DFT results

## Na3Y3Te2Se4 (space group R3m)
r²SCAN results
atomic volume: 27.7 Å³/atom

## Co3Si (space group P63/mmc)
r²SCAN results
atomic volume: 10.6 Å³/atom

## K2NiF4-type Sr2CoO4
r²SCAN+rVV10 results
atomic volume: 12.6 Å³/atom

## Fe2Ga5Ge (space group Pnnm, #58)
r²SCAN results
atomic volume: 15.6 Å³/atom

## Na2HgSnS4 (space group Pmn21, #31)
r²SCAN results
atomic volume: 27.2 Å³/atom

## NaNiMnF6 (space group P1)
r²SCAN+U results
atomic volume: 12.6 Å³/atom

## Eu2PI (space group R-3m, #166)
GGA-PBE results
atomic volume: 31.6 Å³/atom
experiment: volume = 32.98 Å³/atom (diffraction)

## Cu8B24S13 (space group P1, #1)
r²SCANh results
atomic volume: 12.4 Å³/atom